Calculated properties

Measurements on BaO6SrTi2 (alloy, Pm-3m) find a smallest direct gap of 3.96 eV (film, optical transmittance).
Task: estimate the DFT-PBEsol result for BaO6SrTi2 (P4mm) (under biaxial strain of +1.6% in the (001) plane, other dimensions fixed).
Answer: calculated Eg^dir 2.150 eV

Task: estimate the DFT-HSE06 result for KLiNb2S6 (R3) ((10-10) in-plane biaxial strain of +3%).
Answer: calculated Eg^dir 2.092 eV

In the lab, Ga2Se4Zn (defective stannite, I-42m) shows a band gap of 2.44 eV (single crystal, 0 K, temperature-dependent optical absorption).
Task: estimate the DFT (LDA) result for Ga2Se4Zn (Fd-3m) (remark: doubtful: the gap is so narrow that the bands may be crossed or inverted).
Answer: calculated Eg^dir 0.311 eV

Measurements on unstrained CuNbO3 (C2/m) find a smallest direct gap of 2.09 eV (powder, diffuse reflectance).
Task: estimate the DFT (LDA) result for CuNbO3 (C2/m) (+1.5% uniaxial strain along [001]).
Answer: calculated Eg^dir 1.197 eV

Q: What does TASK give for AuBr4Cl2Cs2Cu (I4/mmm) (uniaxial strain ∥ [100]: -3%, transverse dimensions constant)?
A: The calculated Eg^dir is 0.641 eV.

Q: What does DFT-r2SCAN give for CdGa4SSb4 (R3m) (uniaxial strain ε = +1.6% along [11-20])?
A: The calculated Eg^dir is 0.283 eV.

Q: What does WC give for F6GaTl (R-3)?
A: The calculated Eg^dir is 3.007 eV.

Task: estimate the HSE06@PBE result for MoO6W (P4mm) (uniaxial strain ε = -0.8% along [110]).
Answer: calculated Eg^dir 1.617 eV

Task: estimate the vdW-DF-C09 result for AsCuSr (P6_3/mmc) (remark: doubtful: the gap is so narrow that the bands may be crossed or inverted).
Answer: calculated Eg^dir 0.454 eV

Task: estimate the DFT-HSE06 result for InNbO8P2 (C2/m) (at 3 GPa).
Answer: calculated Eg^dir 2.528 eV and median ħω of optical transitions 8.281 eV

Task: estimate the DFT-r2SCAN result for a sheet of CdSnSeTe (+1% biaxial strain in its plane).
Answer: calculated Eg^dir 0.619 eV

Q: What does DFT-HSE06 give for AgBa2Fe2N3 (Cc)?
A: The calculated Eg^dir is 1.800 eV and the highest spin magnetic moment among all atomic sites is 3.237 Bohr magnetons.